crystal & space group & system & functional & remark & result & expt. \\
\hline
Cr1 Cu1 Se2 & R3m, #160 & (11-20) surface plane, film 5.5 angstroms in thickness & vdW-DF2 & - & work function Φ 5.27 eV & - \\
Ge1 Sb2 Se4 & - & ultrathin sheet & vdW-DF2 & doubtful & electron affinity (EA) 4.82 eV & - \\
Al1 Ga3 In2 P6 & P3m1, #156 & neutral In$_{P}$ (site 5 of 6), 36 atoms per supercell, pure elements as reference & DFT (PBEsol) & - & energy of formation 3.60 eV & - \\
B2 Fe4 Mn1 Si1 & I4/mcm, #140 & - & DFT (PBEsol) & - & magnetic moment 0.98 μB/atom & B2 Fe4 Mn1 Si1 (alloy, tetragonal Cr5B3 type, I4/mcm): saturation moment per atom 1.065 μB (5 K, SQUID magnetometry) \\